With PBE+U, we obtain for LiCr4Co3O12 (Im-3) a volume per atom of 9.9 Å³ per atom.

With PET-MAD-S 1.6 (machine-learned potential), we obtain for TiPdSi2 (Pmc2_1) a volume per atom of 14.7 Å³ per atom.

With EAM (force field), we obtain for Fe9PtPd2 (P4/mmm) an incompressibility of 146 GPa.

Calculations on NbC (P63/mmc) with DFT (r2SCAN) yield a volume per atom of 11.2 Å³ per atom. Experimentally, NbC (Fm-3m) has a volume of 11.16 Å³/atom (diffraction).

Calculations on Co2MoVP4 (P-6m2) (+3% uniaxial strain along [0001]) with DFT (PBE) yield a density of states within about 0.2 eV of the Fermi energy of 0.426 states/eV per atom, a total energy per atom referenced to zero strain of 9.188 meV per atom and a tension-positive uniaxial stress of 7.459 GPa.

Calculations on ordered Hg0.5Zn0.5S0.5Se0.5 (P3m1) (+1.6% (0001) biaxial strain, out-of-plane dimension fixed) with DFT (PBEsol) yield a computed VBM–CBM gap of 0.00 eV.

With DFT (PBEsol), we obtain for ordered GaP0.25As0.75 (Amm2) (+1.5% (001) biaxial strain) a lowest zone-center optical phonon frequency (negative if imaginary) of 61.45 1/cm.

With DFT (LDA), we obtain for ordered Mg0.2Hg0.2Zn0.6S (R3m) a volume per atom of 20.5 Å³ per atom.

Calculations on ordered Mg0.5Zn0.5O (P3m1) (+3% (0001) biaxial strain) with DFT (PBE) yield a (0001) out-of-plane strain of -3.640 %.

Calculations on NiP2 (Pnnm) with DFT (PBE) yield a volume per atom of 13.9 Å³ per atom. As measured, NiP2 (C2/c) has a volume of 14.50 Å³/atom (diffraction).

With B3LYP, we obtain for ordered CdSi0.5Ge0.5As2 (I-4) a computed VBM–CBM gap of 1.12 eV.

Calculations on Ag2NiSn (Pmm2) (+4.5% (001) biaxial strain) with DFT (PBEsol) yield a largest Ni–ligand distance in the first coordination shell of 3.208 Å and a (001) out-of-plane strain of -5.460 %.